gamma-Ge3N4 [Fd-3m] / r²SCAN / empirical Vickers hardness estimate 27.19 GPa / aggregate compressional wave velocity V$_{P}$ 8.646 km s⁻¹ / transverse acoustic velocity v$_{T}$ in polycrystalline form 5.246 km s⁻¹ / θ$_{D}$^el 802.9 K; vs expt.: nanoindentation hardness = 31 GPa (polycrystal, nanoindentation)